Rh3Co13 in Cmm2, ε_biax = -2% in the (010) plane / GGA-PBEsol / lattice constant a: 4.959 Å / lattice constant b: 8.162 Å / lattice constant c: 8.500 Å / density: 10.38 g/cm³ / mean distance to the nearest neighbour: 2.408 Å / shortest distance from Rh to its first shell of neighbours: 2.474 Å
Na2ScBiSe2S2 in P2/m, ε_biax = +0.5% in the (001) plane / HSE / lattice constant a: 6.993 Å / lattice constant b: 3.999 Å / lattice constant c: 7.202 Å / density: 4.566 g/cm³ / mean distance to the nearest neighbour: 2.760 Å / shortest distance from Se to its first shell of neighbours: 2.749 Å
AuAg8 in I4/mmm / r²SCAN / lattice constant a: 8.733 Å / lattice constant c: 4.090 Å / density: 11.29 g/cm³ / mean distance to the nearest neighbour: 2.899 Å
TiW2Al6 in C222, at 12 GPa / r²SCAN / lattice constant a: 4.759 Å / lattice constant b: 8.218 Å / lattice constant c: 6.677 Å / density: 7.343 g/cm³ / mean distance to the nearest neighbour: 2.577 Å / shortest distance from Ti to its first shell of neighbours: 2.650 Å
Sr3V2O8 in R-3m, -0.75% uniaxial strain along [1-100] / r²SCAN / lattice constant a: 5.590 Å / lattice constant c: 20.20 Å / density: 4.468 g/cm³ / mean distance to the nearest neighbour: 1.888 Å / shortest distance from O to its first shell of neighbours: 1.699 Å / longest distance from O to its first shell of neighbours: 1.717 Å; vs experimental value: unstrained Sr3V2O8 (trigonal R-3m): a = 5.622, c = 20.115 Å (300 K, powder XRD)
α-nickel molybdate, ε_biax = +1.6% in the (100) plane / HSE / lattice constant a: 9.501 Å / lattice constant b: 8.925 Å / lattice constant c: 7.752 Å / density: 4.868 g/cm³ / mean distance to the nearest neighbour: 1.825 Å / shortest distance from Ni to its first shell of neighbours: 2.010 Å; vs experimental value: NiMoO4 (C2/m): a = 9.566, b = 8.734, c = 7.649 Å (single crystal, 298 K, X-ray diffraction, on the paper's own axes)
ordered Ba0.25Ca0.75O in Cmmm, at p = 3 GPa / HSE / lattice constant a: 7.048 Å / lattice constant b: 9.931 Å / lattice constant c: 3.493 Å / density: 4.369 g/cm³ / mean distance to the nearest neighbour: 2.431 Å / shortest distance from O to its first shell of neighbours: 2.376 Å
NaH6PO6 in P212121 / r²SCAN / lattice constant a: 6.558 Å / lattice constant b: 7.185 Å / lattice constant c: 11.25 Å / density: 1.955 g/cm³ / mean distance to the nearest neighbour: 1.197 Å / shortest distance from Na to its first shell of neighbours: 2.312 Å; vs experimental value: a = 6.606, b = 7.275, c = 11.384 Å (diffraction, on the paper's own axes), density = 1.91 g/cm³ (given as specific gravity)
CuSnSb in F-43m / r²SCAN / lattice constant a: 6.516 Å / density: 7.298 g/cm³ / mean distance to the nearest neighbour: 2.822 Å
C4H20B4Cl2N2O6 in P-1 / HSE06+D3 / lattice constant a: 5.246 Å / lattice constant b: 8.567 Å / lattice constant c: 9.146 Å / density: 1.420 g/cm³ / mean distance to the nearest neighbour: 1.152 Å / shortest distance from H to its first shell of neighbours: 0.981 Å
D023 MnPd3 / GGA-PBEsol (remark: not the ground state) / lattice constant a: 3.868 Å / lattice constant c: 15.38 Å / density: 10.81 g/cm³ / mean distance to the nearest neighbour: 2.719 Å; vs experimental value: a = 3.87 Å (long-period Cu3Au-type superlattice, powder, neutron diffraction)
SrYMg4Pt2 in Amm2, ε_[100] = +1%, uniaxial / r²SCAN / lattice constant a: 8.350 Å / lattice constant b: 4.193 Å / lattice constant c: 10.57 Å / density: 5.958 g/cm³ / mean distance to the nearest neighbour: 2.818 Å / shortest distance from Y to its first shell of neighbours: 2.991 Å
InGaNAs in Pmm2 / r²SCAN / lattice constant a: 3.704 Å / lattice constant b: 3.787 Å / lattice constant c: 16.12 Å / density: 6.027 g/cm³ / mean distance to the nearest neighbour: 2.215 Å
B5P2AsSb2 in Imm2 / r²SCAN / lattice constant a: 3.434 Å / lattice constant b: 3.436 Å / lattice constant c: 24.54 Å / density: 4.984 g/cm³ / mean distance to the nearest neighbour: 2.072 Å
CS2 in Cmce, at 1 GPa / HSE06+D3 (remark: doubtful: two programs disagree under rev-vdW-DF2) / lattice constant a: 6.200 Å; vs experimental value: CS2 (Cmce): a = 6.344, b = 5.524, c = 8.997 Å (single crystal, 143 K, single-crystal X-ray diffraction, on the paper's own axes)
Mn2FeAl3 in P4/mmm, ε_biax = -1% in the (001) plane / GGA-PBEsol / lattice constant a: 2.816 Å / lattice constant c: 9.138 Å / density: 5.654 g/cm³ / mean distance to the nearest neighbour: 2.483 Å / shortest distance from Al to its first shell of neighbours: 2.427 Å / longest distance from Al to its first shell of neighbours: 3.181 Å
Zr3NbMg2C2 in P3m1, ordered P3m1 structure with 17% unlike-atom pairs / r²SCAN / lattice constant a: 3.292 Å / lattice constant c: 15.61 Å / density: 4.979 g/cm³ / mean distance to the nearest neighbour: 2.498 Å
Y3ScO6 in R3, +1.6% uniaxial strain along [0001] / HSE / lattice constant a: 5.637 Å / lattice constant c: 15.04 Å / density: 4.907 g/cm³ / mean distance to the nearest neighbour: 2.167 Å / shortest distance from Sc to its first shell of neighbours: 2.101 Å / longest distance from Sc to its first shell of neighbours: 2.201 Å
Cd3SnPb2As3Sb3 in Cm / r²SCAN / lattice constant a: 7.811 Å / lattice constant b: 13.55 Å / lattice constant c: 7.828 Å / density: 6.210 g/cm³ / mean distance to the nearest neighbour: 2.692 Å / β of the conventional cell: 109.6 °
CI2Se4 in Pna21, at p = 6 GPa / HSE06+D3 / lattice constant a: 20.74 Å / lattice constant b: 3.847 Å / lattice constant c: 8.354 Å / density: 5.796 g/cm³ / mean distance to the nearest neighbour: 2.154 Å / shortest distance from I to its first shell of neighbours: 2.625 Å
ScAg5 in C2/m, ε_biax = -1% in the (010) plane / r²SCAN / lattice constant a: 9.247 Å / lattice constant b: 4.095 Å / lattice constant c: 5.930 Å / density: 9.078 g/cm³ / mean distance to the nearest neighbour: 2.910 Å / shortest distance from Ag to its first shell of neighbours: 2.907 Å
SnGeSeTe in P21/m / rev-vdW-DF2 / lattice constant a: 4.744 Å / lattice constant b: 4.144 Å / lattice constant c: 11.40 Å / density: 5.897 g/cm³ / mean distance to the nearest neighbour: 2.734 Å / β of the conventional cell: 90.63 °
Zr5Tl in Cmmm, ε_biax = +0.8% in the (010) plane / r²SCAN / lattice constant a: 4.497 Å / lattice constant b: 13.78 Å / lattice constant c: 4.451 Å / density: 7.954 g/cm³ / mean distance to the nearest neighbour: 3.164 Å / shortest distance from Zr to its first shell of neighbours: 3.164 Å
Pd7Al in I4/mmm, ε_biax = +1.6% in the (001) plane / r²SCAN / lattice constant a: 3.950 Å / lattice constant c: 15.22 Å / density: 10.80 g/cm³ / mean distance to the nearest neighbour: 2.715 Å / shortest distance from Pd to its first shell of neighbours: 2.695 Å / longest distance from Pd to its first shell of neighbours: 2.803 Å
ZnAl2SnN4 in Pm, ε_biax = +1% in the (001) plane / r²SCAN / lattice constant a: 5.336 Å / lattice constant b: 3.269 Å / lattice constant c: 5.540 Å / density: 5.053 g/cm³ / mean distance to the nearest neighbour: 1.926 Å / shortest distance from Al to its first shell of neighbours: 1.877 Å
Mn5CoNi in R3m / r²SCAN / lattice constant a: 2.444 Å / lattice constant c: 42.05 Å / density: 8.986 g/cm³ / mean distance to the nearest neighbour: 2.421 Å / shortest distance from Co to its first shell of neighbours: 2.402 Å / longest distance from Co to its first shell of neighbours: 2.480 Å
Hf3Ga2 in P4/mbm, +1% biaxial strain in the (001) plane / r²SCAN / lattice constant a: 7.298 Å / lattice constant c: 3.600 Å / density: 11.69 g/cm³ / mean distance to the nearest neighbour: 2.694 Å / shortest distance from Ga to its first shell of neighbours: 2.547 Å / longest distance from Ga to its first shell of neighbours: 2.892 Å
Tl2SnF2Cl4 in C2/m, ε_biax = -2% in the (001) plane / r2SCAN+rVV10 / lattice constant a: 8.833 Å / lattice constant b: 9.653 Å / lattice constant c: 6.664 Å / density: 5.502 g/cm³ / mean distance to the nearest neighbour: 2.397 Å / shortest distance from Tl to its first shell of neighbours: 2.928 Å
K2TaCl6 in Fm-3m / r²SCAN / lattice constant a: 9.870 Å / density: 3.260 g/cm³ / mean distance to the nearest neighbour: 2.644 Å / shortest distance from K to its first shell of neighbours: 3.490 Å / longest distance from K to its first shell of neighbours: 3.490 Å; vs experimental value: a = 9.979 Å (cubic K2PtCl6-type, 300 K, powder XRD); K2TaCl6 (phase not stated): density = 3.017 g/cm³
Pt2Te2Se3S5 in P1 / r2SCAN+rVV10 / lattice constant a: 6.165 Å / lattice constant b: 7.410 Å / lattice constant c: 7.411 Å / density: 6.292 g/cm³ / mean distance to the nearest neighbour: 2.479 Å / shortest distance from Pt to its first shell of neighbours: 2.394 Å
calcium pyroniobate in C2/m, ε_biax = +1% in the (001) plane / r²SCAN / lattice constant a: 6.868 Å / lattice constant b: 9.761 Å / lattice constant c: 5.417 Å / density: 3.525 g/cm³ / mean distance to the nearest neighbour: 1.941 Å / shortest distance from O to its first shell of neighbours: 1.834 Å; vs experimental value: unstrained Ca2Nb2O7 (phase not stated): density = 4.496 g/cm³ (from XRD lattice parameters)
Cs2NaZnF6 in Fm-3m, ε_biax = -1% in the (111) plane / r²SCAN / lattice constant a: 8.664 Å / density: 4.783 g/cm³ / mean distance to the nearest neighbour: 2.222 Å / shortest distance from F to its first shell of neighbours: 1.964 Å / longest distance from F to its first shell of neighbours: 1.964 Å / strain normal to the (111) plane: 0.732 %